Simulation summary

YAlSi2O7 in C2 was studied in r²SCAN, where its mean electron mass equals 0.50 m_e.

Within GGA-PBEsol, HfNbN2 in P4/mmm is found to have a volume of 10.9 Å³/atom.

Within LDA, the gallium scandium indium nitride GaSc6InN8 in C2/m is found to have a volume of 10.9 Å³/atom.

the tantalum molybdenum nitride TaMoN2 in P-6m2 was studied in WC (remark: doubtful: it includes the strain energy of another functional's geometry), where its energy of formation equals -0.85 eV/atom.

Within HSE, the potassium zinc antimonide KZnSb in P6_3mc is found to have a computed band gap of 0.89 eV.

chalcopyrite beryllium silicon nitride was studied in GGA-PBEsol, where its volume equals 8.3 Å³/atom. Measurements on BeSiN2 (Pna21) find a volume of 8.36 Å³/atom (diffraction).

the Nb-W compound NbW in Cmmm was studied in GGA-PBE, where its density of states within about 0.2 eV of the Fermi level equals 0.660 states/eV per atom and its mean Fermi velocity equals 7.140 10⁵ m/s.

rhombohedral germanium(II) selenide ((0001) plane strained biaxially by +2%) was studied in GGA-PBEsol, where its volume equals 22.2 Å³/atom. In the lab, unstrained GeSe (Pnma) shows a volume of 22.91 Å³/atom (diffraction).